First-principles data

With bond-order (force field), we obtain for zinc blende ZnTe ((111) in-plane biaxial strain of +2%) a volume of 28.0 Å³ per atom. In experiments on unstrained ZnTe (F-43m), the volume is 28.22 Å³/atom (diffraction).